According to PBEsol, NiBa2O4 (Fd-3m, cubic) (remark: doubtful) has a formation energy per atom of -1.43 eV/atom.
At the HSE06 level, ordered Ge0.9Sn0.1 (I-4, tetragonal) (+0.8% isotropic strain within the (001) plane) (remark: doubtful) shows a computed electronic band gap of 0.39 eV. Experimentally, Ge0.9Sn0.1 (alloy, Fd-3m) has a smallest direct gap of 0.53 eV (film, 59 nm, 82 K, photovoltage spectroscopy).
At the GFN1-xTB (tight binding) level, B6As5Sb (Cm) (-1% biaxial strain in the (001) plane) shows a volume per atom of 13.4 Å3/atom.
According to LDA, PNO2F6 (C2/m) (at 0.5 GPa) (remark: doubtful) has a directionally averaged hole effective mass (harmonic mean) of 5.438 m₀.